Computed values

| Formula | Symmetry | Case | Functional | Remark | Result | expt. |
|---|---|---|---|---|---|---|
| Ta2CN | P3m1, #156 | neutral N vacancy (VN), periodic cell with 36 atoms | r2SCAN meta-GGA | - | density of electronic states g(E) within roughly 0.4 eV on either side of the Fermi level 0.385 states/eV per atom | - |
| YSc4N5 | C2/m, #12 | (100) face, 4.6 Å thick | MACE-MPA-0 (machine-learned potential) | - | surface energy 2.58 J m⁻² | - |
| AlN | F-43m, #216 | (110) face, 6.2 Å thick | DFT-LDA | - | ionization potential (IP) 6.02 eV | AlN (P63mc): ionisation energy = 9.5 eV (air-exposed epitaxial film, unchanged after sputter and anneal, synchrotron ARUPS) |
| WSnSe4 | Imma, #74 | - | r2SCAN meta-GGA | - | density of electronic states g(E) within roughly 0.4 eV on either side of the Fermi level 0.407 states/eV per atom | - |
| A15 Nb3Ir | - | - | DFT (PBEsol) | - | length of lattice vector a 5.113 Å | a = 5.139 Å (A15) |
| BaHgO2 | R-3m, #166 | neutral Hg on the Ba site (HgBa), periodic cell with 28 atoms | DFT (PBE) | - | calculated largest eigenvalue gap in the neighborhood of the Fermi level 1.784 eV; calculated HOMO-LUMO energy gap ΔEHL 1.784 eV | - |
| VS2 | P-3m1 | sheet, 3 layers | DFT (PBEsol) | - | work function φ 5.57 eV | - |
| AlIn2GaAs3P | Cm, #8 | - | DFT (PBEsol) | - | heat of formation -0.28 eV atom⁻¹ | - |
| cubic antiperovskite Ca3GeO | Pm-3m, #221 | - | DFT (PBE) | - | length of lattice vector a 4.742 Å; calculated density 3.252 g/cm^3; average nearest-neighbor distance 2.567 Å; average distance between Ge and its 12 nearest neighbours 3.353 Å | a = 4.728 Å (diffraction) |
| Sr3HfNb2O9 | Cmmm, #65 | - | DFT (PBE) | doubtful: it includes the strain energy of another functional's geometry | heat of formation -3.00 eV atom⁻¹ | - |
| gamma-AlH3 | - | (010) face, 11.1 Å thick | DFT-LDA | - | ionization potential (IP) 6.27 eV | - |
| TaVP2 | Imm2 | (100) surface, 9.7 Å film | DFT (PBE) | - | surface energy 2.65 J m⁻² | - |
| Fe2CoNi2 | I4/mmm | Ag substituting for Ni, 1 in 10 | DFT (PBEsol) | - | density of electronic states g(E) within roughly 0.4 eV on either side of the Fermi level 1.115 states/eV per atom; spin polarization near the Fermi level -29.90 %; total spin magnetic moment of the cell 37.5 Bohr magnetons; maximum spin magnetic moment on a single atom 2.519 Bohr magnetons | - |
| Mg2Sn2SiGeO10 | Cm, #8 | - | SevenNet-0 (machine-learned potential) | doubtful: the cell and its end members may not have kept one structure | energy of mixing ΔE_mix (reference states: MgSnGeO5 and MgSnSiO5, both in space group Amm2) 0.754 meV/atom | - |
| delta′-NbN | P63/mmc | C substituting for N, 1 in 18 | MACE-MPA-0 (machine-learned potential) | - | substitution energy 1.66 eV | - |
| Si2Ge3C3 | R3m | - | revPBE | - | heat of formation 0.45 eV atom⁻¹ | - |
| HfTi5N6 | C2/m, #12 | (100) face, 4.5 Å thick | DFT (PBE) | doubtful: it includes the strain energy of another functional's geometry | surface energy 2.96 J m⁻² | - |
| Ti3CN2 | P-3m1, #164 | - | MACE-MPA-0 (machine-learned potential) | - | Voigt–Reuss–Hill shear modulus 194.2 GPa; E_Hill 471.3 GPa; C11 525.1 GPa; C12 138.5 GPa; C13 158.6 GPa; C33 503.6 GPa | - |
| In3GaAl2N6 | P1, #1 | O-for-N substitution (ON) (site 2 of 6), substituted fraction x = 1/12 | MACE-MPA-0 (machine-learned potential) | - | substitution energy -2.73 eV | - |
| TaMoS4 | P-6m2, #187 | Te-for-S substitution (TeS) (next to 3 Ta), substituted fraction x = 1/16 | optB86b-vdW | - | density of electronic states g(E) within roughly 0.4 eV on either side of the Fermi level 0.322 states/eV per atom | - |
| TaC | - | (11-20) thin film, ≈11 Å thick, C → Ge substitution at the outermost C sites | r2SCAN+SOC | - | work function φ 4.89 eV | - |
| ScN | - | (001) thin film, ≈14 Å thick, Sc → In substitution at the outermost Sc sites | HSE03 | doubtful: the step to a band edge, which was taken from another method's bands, may not hold here | ionization potential (IP) 4.32 eV | - |
| PtNiSi2 | P4mm | (110) surface, 6.9 Å film | DFT (PBE) | doubtful: it includes the strain energy of another functional's geometry | surface energy 0.83 J m⁻² | - |
| Ge2SbAuTe5 | P3m1, #156 | (11-20) face, 4.3 Å thick | PET-OMat-S (machine-learned potential) | - | surface energy 0.10 J m⁻² | - |
| Mg2ZnO3 | Immm, #71 | (001) face, 18.1 Å thick | DFT (PBE) | - | surface energy 2.00 J m⁻² | - |
| InAl2PAs2 | I-4m2 | - | DFT (PBEsol) | - | length of lattice vector a 4.058 Å; c 17.19 Å; calculated density 4.102 g/cm^3; average nearest-neighbor distance 2.455 Å; minimum interatomic distance 2.410 Å | - |
| Lu2Pd2In | P4/mbm | (100) surface, 3.8 Å film | r2SCAN meta-GGA | - | average nearest-neighbor distance 2.728 Å; z_max − z_min of the slab's atomic positions 2.338 Å; minimum interatomic distance 2.713 Å | - |
| In3GaAs2P2 | Amm2, #38 | - | DFT (PBE) | - | energy of mixing ΔE_mix (reference states: In3GaP4 and In3GaAs4, both in space group Amm2) 7.245 meV/atom | - |
| Cu | - | (001) thin film, ≈11 Å thick, Cu → Au substitution at the outermost Cu sites | DFT (PBEsol) | - | density of electronic states g(E) within roughly 0.2 eV on either side of the Fermi level 0.297 states/eV per atom | - |
| Ga2NP | P3m1, #156 | (11-20) face, 7.1 Å thick | vdW-DF2 | - | electron affinity (EA) 4.57 eV | - |
| zincblende GaN | F-43m, #216 | (110) face, 8.0 Å thick | BLYP | - | ionization potential (IP) 5.44 eV | GaN (P63mc): ionisation energy = 7.5 eV (p-type; sum of electron affinity and band gap) |
| TiGeSi2N4O2 | P1 | - | DFT (PBE) | - | average electron effective mass 2.00 m_e | - |